Simulation summary

Within PBE+D4, Ga$_{2}$AlAs$_{3}$ in Imm2, No. 44 (uniaxially strained by +3% along [010]) is found to have an average volume per atom of 23.1 Å³/atom.
Within vdW-DF2, Rh$_{2}$CdSn in Fm-3m, No. 225 (at a pressure of 2.5 GPa) is found to have an average volume per atom of 18.2 Å³/atom.
Within PET-OMat-S+D3(BJ) (machine-learned potential), SnBr4 in P-43m is found to have an average volume per atom of 37.0 Å³/atom. When SnBr4 (P21/c) is measured, the volume is 38.96 Å³/atom (diffraction).
CoFePt$_{3}$Ni$_{3}$ in P-4m2, No. 115 was studied in DFT-PBE, where its average volume per atom equals 13.0 Å³/atom.
NaCrV$_{2}$O$_{7}$ in P2/c, No. 13 was studied in PBE+U, where its average volume per atom equals 12.9 Å³/atom.
Within PET-OMat-S (machine-learned potential), HfZrMo$_{2}$N$_{4}$ in Cm, No. 8 is found to have an average volume per atom of 10.9 Å³/atom.
Within DFT (LDA), AlB2N3 in Cm (-2.4% biaxial strain in the (001) plane) is found to have an average volume per atom of 8.6 Å³/atom.
Within PBE+U, Ba2FeAl6O12 in R-3 is found to have an average volume per atom of 15.0 Å³/atom.
Ga5AlN6 in P3m1 was studied in DFT-r2SCAN, where its average volume per atom equals 11.2 Å³/atom.
Within DFT-PBE, Sc3AlN4 in P4/mmm (+2.4% uniaxial strain along [110]) is found to have an average volume per atom of 11.0 Å³/atom.
Within DFT-PBEsol, HfCoNiSi$_{2}$ in I-4m2, No. 119 (uniaxially strained by +1% along [110]) is found to have an average volume per atom of 13.2 Å³/atom.
LaIr$_{3}$Ge$_{2}$ in P6/mmm, No. 191 (uniaxially strained by -1.5% along [1-100]) was studied in DFT-r2SCAN, where its average volume per atom equals 17.6 Å³/atom.
Within MACE-MPA-0 (machine-learned potential), AuZn$_{2}$Ga$_{2}$ in Ccc2, No. 37 ((010)-plane biaxial strain: -0.5%) (remark: doubtful: it relaxed to a cell whose proportions differ from the given one's by over 8%) is found to have an average volume per atom of 18.2 Å³/atom.
Within DFT-PBE, TiSi (titanium monosilicide) in Cmmm, No. 65 ((001)-plane biaxial strain: -1%) is found to have an average volume per atom of 14.4 Å³/atom.
Within PBE+D3(BJ), MgZnO$_{2}$ in I4$_{1}$/amd, No. 141 is found to have an average volume per atom of 9.6 Å³/atom.
Within SevenNet-l3i5 (machine-learned potential), In3N2As in P3m1 is found to have an average volume per atom of 19.7 Å³/atom.